Calculated properties

revPBE predicts that LaCrGe3 (space group P63/mmc) (-3% biaxial strain in the (0001) plane) has a theoretical band-gap energy of 0.00 eV. When unstrained LaCrGe3 (hexagonal, P63/mmc) is measured, the band gap is 0 eV (metallic, no gap).

HSE06 gives tetragonal Al1 B1 N2 (space group P-4m2) a theoretical band-gap energy of 4.40 eV.

rev-vdW-DF2 gives tetragonal PZO (space group P4mm) (keeping the PbTiO3 lattice) (remark: doubtful) a theoretical band-gap energy of 2.21 eV.

revPBE predicts that rhombohedral ordered Ta0.25Nb0.75N (space group R-3m) (under 4.5 GPa) has a theoretical band-gap energy of 0.00 eV.

HSE06@PBE predicts that tetragonal Ba3 Hf2 O9 Zr1 (space group P4/mmm) (ε_biax = +1% in the (001) plane, all other strains zero) has a theoretical band-gap energy of 5.14 eV.

r2SCAN+rVV10 predicts that GaB5N3P3 (space group P3m1) (at 1.5 GPa) has a theoretical band-gap energy of 0.00 eV.

HSE06@PBE gives cubic ordered Cd0.75Zn0.25S (space group P-43m) (ε_biax = +1% in the (001) plane, all other strains zero) a theoretical band-gap energy of 2.24 eV.

HSE06@PBE predicts that Al6P5As (space group P3m1) (+2% biaxial strain in the (0001) plane, other dimensions held) has a theoretical band-gap energy of 2.12 eV.

B3LYP gives beta-silicon carbide a theoretical band-gap energy of 2.99 eV. In experiments on it, the band gap is 2.2 eV (3C, 298 K).

GGA-PBE gives rhombohedral ordered CdS0.6Se0.4 (space group R3m) a theoretical band-gap energy of 0.66 eV.

HSE06@PBE predicts that Ge2N2O (space group Cmc21) has a theoretical band-gap energy of 3.83 eV.

HSE06 gives an ultrathin sheet of zirconium(IV) sulfide (keeping the ZrSe2 lattice) a theoretical band-gap energy of 2.29 eV.